Within PW91, cinnabar HgTe (at 3 GPa) is found to have a mean atomic volume of 27.9 Å^3/atom. When HgTe (F-43m) at ambient pressure is measured, the volume is 33.85 Å³/atom (diffraction).

CaF2-type PtAl2 was studied in WC, where its density of electronic states g(E) within roughly 0.2 eV on either side of the Fermi level equals 0.390 states/eV per atom and its Fermi-surface average of vF equals 9.970 10⁵ m/s.